* NaCl-type barium sulfide, (110) surface plane, 11.2 Å slab: PBE+D3(BJ) (remark: doubtful: it includes the strain energy of another functional's geometry) surface energy 0.85 J/m²
* GaAlO3 [Pmn21], (100) surface plane, 10.7 Å slab: HSEsol (remark: doubtful: the cells may differ in a second way, such as a distortion that only some of them made, so their differences needn't come from the stated change) ionization potential 8.19 eV
* YSn3 [Pm-3m], (111) surface, 10.6 Å film: r²SCAN+rVV10 work function 3.94 eV
* LaIr3 [R-3m]: DFT (PBEsol) formation energy -0.47 eV per atom
* In, (001) film, about 13 Å thick: DFT (PBE) lattice constant a 3.815 Å, mean distance to the nearest neighbour 3.284 Å, height between the outermost atoms 11.31 Å
* ordered In0.5Ga0.5Te [R-3m]: optB88-vdW density of states within about 0.4 eV of the Fermi level 0.416 states/eV per atom
* ordered AlP0.5As0.5 [R3m]: DFT (PBEsol) elastic constant C13 42.46 GPa, elastic constant C33 152.8 GPa, elastic constant C44 37.23 GPa
* Ge2SbAsTe5 [P3m1]: r2SCAN meta-GGA theoretical gap between filled and empty levels 0.115 eV
* NaGaSe2 [I4/mcm], (101) surface plane, 4.9 Å slab: optB88-vdW electron affinity 2.36 eV
* RhBi, (10-10) film, about 7 Å thick, with Sn for the outermost Bi: RPBE work function 3.89 eV
* NbWGe2Si2 [Cm], (010) surface plane, 6.6 Å slab: PET-OMAD-S (machine-learned potential) surface energy 2.33 J/m²
* YCuAsP [P4/nmm], (100) surface, 7.6 Å film: PET-OMAD-S (machine-learned potential) surface energy 1.28 J/m²
* tetragonal cesium superoxide [I4/mmm], rubidium substitutional on cesium (Rb_Cs), substitution level 1/8: DFT (PBE) substitution energy 0.08 eV
* VSnS4, sheet: DFT (PBE) spin polarisation near the Fermi level 57.43 %, largest spin moment on one atom 0.789 μB
* MoSTe [Cm]: PBE+D3(BJ) volume 21.0 Å³ per atom
* sodium carbonate [C2/m]: DFT (PBEsol) lattice constant a 8.851 Å, lattice constant b 5.292 Å, lattice constant c 6.014 Å, β of the conventional cell 102.9 ° [measured: a = 8.905, b = 5.237, c = 6.045 Å (on the paper's own axes)]